DFT results

Compound & Space group & System & Theory & Remark & Result & experiment \\
\hline
HgSnSe$_{2}$ & R3m & - & r2SCAN+D3(BJ) & doubtful & electron effective mass 0.72 m0 & - \\
Fr2NaLiTe2 & P-4m2 & - & HSE06 & - & mixing energy relative to FrNaTe and FrLiTe in the P4/nmm structure 17.80 meV/atom & - \\
CeMnNi4 & F-43m & Sm substituting for Ce, 1 in 4 & HSEsol & doubtful & DOS within ~0.4 eV of E$_{F}$ 0.501 states/eV per atom; max. atomic spin moment m$_{s}$ 5.526 μB & - \\
Zn3CdAs4O14 & P1 & - & HSE06 & doubtful: it includes the strain energy of another functional's geometry & mixing energy relative to Zn$_{2}$As$_{2}$O$_{7}$ and Cd$_{2}$As$_{2}$O$_{7}$ in the P$\bar{1}$ structure 4.603 meV/atom & - \\
PtCoO2 & R-3m & - & r2SCAN & - & cell length a 2.821 Å; cell length c 17.80 Å & a = 2.823, c = 17.808 Å (delafossite, hexagonal setting, powder XRD) \\
CuAgHf$_{2}$ & P4mm & neutral Cu-site vacancy (VCu), 32-atom supercell, elemental reference states & r2SCAN+SOC & doubtful: it includes the strain energy of another functional's geometry & formation energy E$_{f}$ 1.13 eV & - \\
V$_{2}$TaSi$_{6}$ (001) surface & C222 & 19.2 Å slab & HSE06 & - & WF 4.29 eV & - \\
Sc4HfPd5 & P4/mmm & - & PBEsol & - & ΔE$_{f}$ -0.84 eV per atom & - \\
TaB$_{2}$ & P$\bar{3}$m1 & Ba on the Ta site (BaTa), 1 in every 18 substituted & optB88-vdW & doubtful: it includes the strain energy of another functional's geometry & energy of substitution 6.60 eV & - \\
VZr$_{2}$N$_{3}$ (010) surface & Immm & 4.5 Å slab & LDA & - & net magnetization 0.10 μ_B/atom & - \\
Al$_{4}$CoRh$_{5}$ & P4/mmm & - & PBEsol & - & B$_{0}$ 217 GPa & - \\
CdO & Pmmn & - & r2SCAN & - & cell length c 4.928 Å & - \\
H$_{2}$PbAlO$_{2}$F$_{3}$ & P$\bar{1}$ & neutral F self-interstitial ($\mathrm{F_{i}}$), simulation box of 36 atoms & PBEsol & - & total spin moment per cell 1 μB; max. atomic spin moment m$_{s}$ 0.157 μB & - \\
Nb2MoReS8 & Imm2 & Cl substituting for S (site 3 of 4), 1 in 16 & r2SCAN+D3(BJ) & doubtful: the average over energy may be far from the value at the Fermi level itself, and can even change the other way & DOS within ~0.4 eV of E$_{F}$ 0.409 states/eV per atom & - \\
V$_{3}$SiC (001) surface & Pnma & 22.2 Å slab & HSE06 & doubtful: it includes the strain energy of another functional's geometry & E$_{surf}$ 2.87 J/m^2 & - \\
Zn7S3Se4 & R3m & - & r2SCAN & - & cell length a 3.922 Å; cell length c 67.29 Å & - \\
InBiS$_{3}$ & Pnma & - & HSE06 & - & computed largest E$_{g}$ near the Fermi energy 2.263 eV; computed electronic gap between occupied and empty levels 2.263 eV & InBiS3 (Pnma): band gap = 1.3 eV (film, 500 nm, optical absorption) \\
Pt3Cu2Al3 & P4mm & - & r2SCAN+SOC & - & DOS within ~0.4 eV of E$_{F}$ 0.353 states/eV per atom & - \\
RhPd & - & (0001) film, about 9 Å thick ({0001} on the underlying hexagonal axes) & HSE06 & - & DOS within ~0.2 eV of E$_{F}$ 0.709 states/eV per atom & - \\
Co$_{3}$WTi$_{2}$Ge$_{3}$ & Amm2 & - & HSEsol & - & computed band-gap energy 0.00 eV & - \\
InMg$_{7}$ & P$\bar{6}$m2 & Sn on the Mg site (SnMg) (site 2 of 3), dopant: Sn, 1.59% & r2SCAN & - & DOS within ~0.4 eV of E$_{F}$ 0.392 states/eV per atom & - \\
AgGa2AsS2 & F222 & - & PBEsol & - & cell length a 5.472 Å; b-axis lattice constant 5.470 Å; cell length c 17.34 Å; ρ 4.945 g cm⁻³; average nearest-neighbor distance 2.376 Å; mean bond length at the S site for 4-fold coordination 2.418 Å & - \\
rhombohedral YOCl & - & Te on the Cl site (TeCl), 1 in every 8 substituted & r2SCAN+D3(BJ) & - & energy of substitution 3.97 eV & - \\
TiYLaO$_{5}$ & P1 & neutral Ti-site vacancy (VTi), 32-atom supercell, elemental reference states & GAM & doubtful: it includes the strain energy of another functional's geometry & formation energy E$_{f}$ 13.70 eV & - \\